PtPdGeSi (Pm) by SevenNet-l3i5 (machine-learned potential) → V/N 16 Å^3/atom
RuGa3 (P4_2/mnm, No. 136) by r2SCAN meta-GGA → V/N 18 Å^3/atom [experiment: volume = 17.56 Å³/atom (diffraction)]
NbRu2Ir (Fm-3m, No. 225) by rSCAN → V/N 15 Å^3/atom
CoAgZn2 (P4/mmm, No. 123), ε_biax = -1% in the (001) plane by PW91 → V/N 14 Å^3/atom
CdSnAs2 (R-3m) by PBE+D2 → V/N 22 Å^3/atom
ordered Al0.75In0.25P (P-43m, No. 215), ε_biax = +0.5% in the (001) plane by SevenNet-l3i5 (machine-learned potential) → V/N 22 Å^3/atom
ordered Zr0.6Ti0.4N (C2/m, No. 12), ε_biax = -1.5% in the (100) plane by GGA-PBE → V/N 11 Å^3/atom
Sn3N4 (P31c), +2.4% uniaxial strain along [1-100] by GGA-PBEsol → V/N 17 Å^3/atom
ordered Ta0.4Nb0.6N (P-6m2, No. 187), ε_biax = -1.2% in the (0001) plane by SevenNet-l3i5 (machine-learned potential) → V/N 11 Å^3/atom
TiSn3Se8 (C2/m, No. 12), ε_biax = +1% in the (100) plane by r2SCAN+D3(BJ) → V/N 25 Å^3/atom
inverse spinel Fe3O4 by GGA-PBE → V/N 11 Å^3/atom [experiment: volume = 10.57 Å³/atom (diffraction)]
Sc2VN3 (P-3m1, No. 164) by PET-OMAD-S (machine-learned potential) → V/N 10 Å^3/atom
ordered AlSb0.25P0.75 (P-43m, No. 215), uniaxial [001] strain of +2% by GGA-PBEsol → V/N 23 Å^3/atom
BaAlSiH (P3m1, No. 156), ε_biax = -1% in the (0001) plane by PET-MAD-S 1.6 (machine-learned potential) → V/N 21 Å^3/atom
ordered Si1.5Ge1.5N4 (Pm, No. 6) by GGA-PBE → V/N 12 Å^3/atom
GeSi3 (P-4m2) by GGA-PBE → V/N 21 Å^3/atom
GaTe (Pm-3m) by PW91 → V/N 25 Å^3/atom [experiment: GaTe (C2/m): volume = 29.94 Å³/atom (diffraction)]
Na5Sr2As3 (I4/mmm, No. 139) by MACE-MPA-0 (machine-learned potential) → V/N 28 Å^3/atom
CuAlTi2O6 (R3, No. 146), ε_biax = +2.4% in the (0001) plane by GGA-PBEsol → V/N 10 Å^3/atom
PdNi3Si4 (Pmc21) by GFN1-xTB (tight binding) (remark: doubtful: it relaxed to a cell whose proportions differ from the given one's by over 8%) → V/N 14 Å^3/atom
rutile-type RuO2, ε_biax = -2.4% in the (001) plane by MACE-MPA-0 (machine-learned potential) → V/N 11 Å^3/atom [experiment: unstrained RuO2 (P42/mnm): volume = 10.45 Å³/atom (diffraction)]
4H-SiC (P63mc), +1.6% biaxial strain in the (0001) plane by GGA-PBEsol → V/N 11 Å^3/atom [experiment: unstrained SiC (R3m): volume = 10.34 Å³/atom (diffraction)]
gamma-TeO2 (P2_12_12_1, No. 19) by GGA-PBE → V/N 17 Å^3/atom [experiment: volume = 15.23 Å³/atom (diffraction)]
TiZrGe (Cmcm) by PET-MAD-S 1.6 (machine-learned potential) → V/N 18 Å^3/atom
PbSrHfSnO6 (Pmmm, No. 47) by GGA-PBE → V/N 14 Å^3/atom
ZnGeAs2 (P-4m2) by SevenNet-l3i5 (machine-learned potential) → V/N 24 Å^3/atom [experiment: ZnGeAs2 (I-42d): volume = 22.40 Å³/atom (diffraction)]
ordered Ga0.5Al0.5As (P3m1, No. 156) by PET-OMat-S (machine-learned potential) → V/N 24 Å^3/atom
SnZnSeTe (Pm) by r2SCAN meta-GGA → V/N 30 Å^3/atom
SrAg2Ge2 (I4/mmm, No. 139) by optB88-vdW → V/N 23 Å^3/atom [experiment: volume = 21.49 Å³/atom (diffraction)]
HfVNbN3 (Imm2) by GGA-PBE → V/N 11 Å^3/atom
TiGeSiO6 (P2, No. 3), ε_biax = -2% in the (001) plane by GGA-PBEsol → V/N 16 Å^3/atom
ordered Hf0.5Ti0.5O2 (P-4m2, No. 115) by r2SCAN meta-GGA → V/N 10 Å^3/atom